Crystal; Space group; Case; Functional; Cell volume per atom [Å3/atom]; measured
α-beryllium dichloride; Ibam; -; MACE-MPA-0+D3(BJ) (machine-learned potential); 23; volume 22.58 Å³/atom (diffraction)
TiW2NbO8; P2/m; (010) biaxial strain, ε = +2%; DFT-PBEsol; 11; -
PtNiGe2; P2_1/m; (001) biaxial strain, ε = +1.5%; MACE-MPA-0 (machine-learned potential); 16; -
perovskite KZnF3; Pm-3m; -; PET-OMat-S (machine-learned potential); 14; volume 13.29 Å³/atom (diffraction)